Simulation summary

compound; space group; system; measured; functional; remark; result
Ni2STe; R3m; -3.6% biaxial strain in the (0001) plane; -; PBE+D3(BJ); -; "density of states within about 0.2 eV of the Fermi energy 0.551 states/eV per atom; ⟨v_F⟩ 5.587 10⁵ m/s; E(ε) − E(0) 21.25 meV atom⁻¹; average in-plane normal stress (+ tensile, − compressive) -5.298 GPa"
PtCu4; R-3m, No. 166; -; -; LDA (VWN); -; density of states within about 0.2 eV of the Fermi energy 0.338 states/eV per atom
WC-type vanadium carbide; -; biaxially strained by +2% in the (0001) plane, cell otherwise fixed; -; DFT-r2SCAN; -; "density of states within about 0.2 eV of the Fermi energy 0.353 states/eV per atom; ⟨v_F⟩ 3.561 10⁵ m/s; spin polarization near the Fermi level 15.13 %; maximum local spin moment 0.820 Bohr magnetons; E(ε) − E(0) 14.34 meV atom⁻¹; average in-plane normal stress (+ tensile, − compressive) 11.94 GPa"
Li2AuGe; F-43m, No. 216; at 3 gigapascals; -; DFT-PBE; -; "density of states within about 0.2 eV of the Fermi energy 0.255 states/eV per atom; ⟨v_F⟩ 9.863 10⁵ m/s; direction-averaged ω_p 6.769 eV; bulk resistivity × MFP, directional mean 10.96 10⁻¹⁶ Ω m²"
TiPtTe4; P2/m, No. 10; -; -; DFT (LDA); -; "density of states within about 0.2 eV of the Fermi energy 0.631 states/eV per atom; maximum local spin moment 0.000 Bohr magnetons"
In4N2PSb; Cm, No. 8; (001)-plane biaxial strain: +2%; -; DFT-PBEsol; -; "density of states within about 0.2 eV of the Fermi energy 0.247 states/eV per atom; E(ε) − E(0) 4.582 meV atom⁻¹; average in-plane normal stress (+ tensile, − compressive) 1.750 GPa"
nickel monoaluminide; P-6m2, No. 187; in the unit cell of NiPt; -; DFT-PBE; -; "density of states within about 0.2 eV of the Fermi energy 0.543 states/eV per atom; ⟨v_F⟩ 4.589 10⁵ m/s; maximum local spin moment 0.000 Bohr magnetons"
HfZr2Nb2N5; I4mm, No. 107; at 20 gigapascals; -; DFT-PBE; -; density of states within about 0.2 eV of the Fermi energy 0.319 states/eV per atom
nickeline (nickel arsenide); -; uniaxial [11-20] strain of +2.25%, laterally clamped; -; DFT (LDA); -; "density of states within about 0.2 eV of the Fermi energy 0.604 states/eV per atom; E(ε) − E(0) 4.657 meV atom⁻¹; uniaxial stress (+ tensile, − compressive) 4.737 GPa"
TaNb2C3; Immm, No. 71; (001)-plane biaxial strain: -1%; -; PW91; -; "density of states within about 0.2 eV of the Fermi energy 0.335 states/eV per atom; E(ε) − E(0) 4.492 meV atom⁻¹; average in-plane normal stress (+ tensile, − compressive) -6.607 GPa"
AgCuAl3; P2/m, No. 10; -0.5% strain applied along the [100] axis; -; DFT (LDA); -; density of states within about 0.2 eV of the Fermi energy 0.294 states/eV per atom
AgAl; R-3m, No. 166; -; -; DFT-r2SCAN; -; "density of states within about 0.2 eV of the Fermi energy 0.294 states/eV per atom; ⟨v_F⟩ 10.49 10⁵ m/s"
rock-salt titanium carbide; Fm-3m, No. 225; at 7.5 gigapascals; -; DFT-PBEsol; -; "density of states within about 0.2 eV of the Fermi energy 0.147 states/eV per atom; direction-averaged ω_p 3.604 eV; bulk resistivity × MFP, directional mean 23.78 10⁻¹⁶ Ω m²"
copper; -; -; shear modulus = 44.1 GPa (polycrystal, 298 K, annealed), Young's modulus = 130 GPa (fcc), C11 = 170.2 GPa (single crystal), C12 = 121 GPa (single crystal, 300 K); DFT-PBEsol; -; "density of states within about 0.2 eV of the Fermi energy 0.298 states/eV per atom; ⟨v_F⟩ 10.94 10⁵ m/s; G_VRH 58.32 GPa; Young's modulus E in the Hill approximation 156.5 GPa; C11 204.3 GPa; C12 144.9 GPa"
HfW2VN2; P4mm; -; -; DFT-PBEsol; -; density of states within about 0.2 eV of the Fermi energy 0.411 states/eV per atom
TiAg2; I4/mmm, No. 139; at 9 gigapascals; -; optB88-vdW; -; "density of states within about 0.2 eV of the Fermi energy 1.048 states/eV per atom; ⟨v_F⟩ 3.787 10⁵ m/s"
HfTi2NbSi4; Pmmm, No. 47; (001)-plane biaxial strain: -2.4%; -; DFT-r2SCAN; -; "density of states within about 0.2 eV of the Fermi energy 0.524 states/eV per atom; E(ε) − E(0) 9.525 meV atom⁻¹; average in-plane normal stress (+ tensile, − compressive) -3.982 GPa"
monoclinic cobalt monogermanide; -; (001)-plane biaxial strain: +1.5%; -; DFT-PBE; -; "density of states within about 0.2 eV of the Fermi energy 0.616 states/eV per atom; E(ε) − E(0) 5.180 meV atom⁻¹; average in-plane normal stress (+ tensile, − compressive) 4.189 GPa"
Ag4CuNiSn2; Pm, No. 6; (010)-plane biaxial strain: -3.6%; -; DFT-PBE; -; density of states within about 0.2 eV of the Fermi energy 0.383 states/eV per atom
RuWO5; I4mm, No. 107; at 3 gigapascals; -; DFT-PBE; -; "density of states within about 0.2 eV of the Fermi energy 0.556 states/eV per atom; spin polarization near the Fermi level -15.79 %; maximum local spin moment 0.574 Bohr magnetons"
IrPtNi2Si4; Pm, No. 6; -; -; DFT-PBEsol; -; density of states within about 0.2 eV of the Fermi energy 0.279 states/eV per atom
RhCo3Pt; R3m, No. 160; biaxially strained by +1.6% in the (0001) plane, cell otherwise fixed; -; DFT-PBEsol; -; "density of states within about 0.2 eV of the Fermi energy 1.288 states/eV per atom; spin polarization near the Fermi level -35.09 %; maximum local spin moment 1.824 Bohr magnetons; E(ε) − E(0) 10.97 meV atom⁻¹; average in-plane normal stress (+ tensile, − compressive) 8.985 GPa"
MnTe; P63/mmc; -1.5% biaxial strain in the (0001) plane, other dimensions held; MnTe (P63/mmc): ordered moment = 4.62 μB (for Mn, at 2 K, by neutron diffraction, on a single crystal); DFT-r2SCAN; doubtful: the result may owe much to the strain of another method's geometry; "density of states within about 0.2 eV of the Fermi energy 0.055 states/eV per atom; maximum local spin moment 4.053 Bohr magnetons"
Y2PdInSn4; P4/mmm; -3% uniaxial strain along [110]; -; DFT-PBEsol; -; "density of states within about 0.2 eV of the Fermi energy 0.478 states/eV per atom; E(ε) − E(0) 5.553 meV atom⁻¹; uniaxial stress (+ tensile, − compressive) -2.783 GPa"
MoPd2NiGe2; P-4m2, No. 115; -; -; DFT-PBEsol; -; density of states within about 0.2 eV of the Fermi energy 1.012 states/eV per atom
ZrSnSe4; -; two-dimensional crystal, +2.4% in-plane uniaxial strain perpendicular to the shortest lattice vector; -; DFT-PBE; -; density of states within about 0.2 eV of the Fermi energy 0.188 states/eV per atom
NiCu4Al2; R3m, No. 160; biaxially strained by +2.25% in the (0001) plane, cell otherwise fixed; -; DFT-PBEsol; -; density of states within about 0.2 eV of the Fermi energy 0.401 states/eV per atom
Fe3CoMn3; Cm, No. 8; -; -; DFT-PBEsol; doubtful; density of states within about 0.2 eV of the Fermi energy 1.535 states/eV per atom
L11 CoPt; R-3m, No. 166; -; CoPt (P4/mmm): ordered moment = 1.7 μB (powder, for Co, neutron diffraction); DFT-PBE; -; "density of states within about 0.2 eV of the Fermi energy 1.100 states/eV per atom; ⟨v_F⟩ 3.768 10⁵ m/s; spin polarization near the Fermi level -66.61 %; maximum local spin moment 1.905 Bohr magnetons"
PdTaNbS6; -; sheet; -; r2SCAN+rVV10; -; density of states within about 0.2 eV of the Fermi energy 0.154 states/eV per atom
BiTiO3; R3m; -; -; DFT-PBEsol; -; density of states within about 0.2 eV of the Fermi energy 0.566 states/eV per atom
VTaO4; Cmmm, No. 65; in the unit cell of CrTaO4; -; DFT-PBE; -; "density of states within about 0.2 eV of the Fermi energy 0.605 states/eV per atom; spin polarization near the Fermi level 96.25 %; G_VRH 87.01 GPa; Young's modulus E in the Hill approximation 231.2 GPa; maximum local spin moment 1.766 Bohr magnetons; ν_VRH 0.329"